Calculated properties

Y2S2Se (Immm); MACE-MPA-0+D3(BJ) (machine-learned potential); volume: 26.6 Å³/atom
Pb4CuMnSc2 (Amm2); DFT-PBEsol; volume: 21.7 Å³/atom
Cu4ScGd (P2_1/m); DFT-PBEsol; volume: 16.2 Å³/atom
Ni4Ru2NbTa (Pmm2); DFT-PBEsol; volume: 12.7 Å³/atom
InZnTi (P6_3/mmc); DFT (LDA); volume: 16.6 Å³/atom
NICl6 (P-42_1m); SevenNet-l3i5+D3(BJ) (machine-learned potential); volume: 28.5 Å³/atom
Re3TaS4Te4 (Pm); r2SCAN+D3(BJ); volume: 21.8 Å³/atom
Co2TiTa (Pmmm), chemically ordered, Pmmm; EAM (force field); volume: 14.2 Å³/atom
Ni3Cr2 (I4/mmm); DFT-r2SCAN; volume: 10.6 Å³/atom
GaBN2 (P-6m2); r2SCAN+D4; volume: 12.6 Å³/atom
ScO2 (C2/m); r2SCAN+D3(BJ); volume: 10.4 Å³/atom
Al3In5Ba2 (P-4m2), P = 2 GPa; DFT-r2SCAN; volume: 26.4 Å³/atom
pyrochlore Pt2Lu2O7; DFT-r2SCAN; volume: 11.7 Å³/atom
SnGe4C (Cm), -1% uniaxial strain along [001]; DFT-r2SCAN; volume: 20.3 Å³/atom
GaCdAgTe2Se (Cc), (100) biaxial strain, ε = -1.5%; MACE-MPA-0 (machine-learned potential); volume: 30.7 Å³/atom
C4H12F4O2S2Sn2 (P-1), P = 1.5 GPa; r2SCAN+D3(BJ)-ATM; volume: 10.6 Å³/atom [measured: C4H12F4O2S2Sn2 (P-1) at ambient pressure: volume = 11.90 Å³/atom (100 K, diffraction)]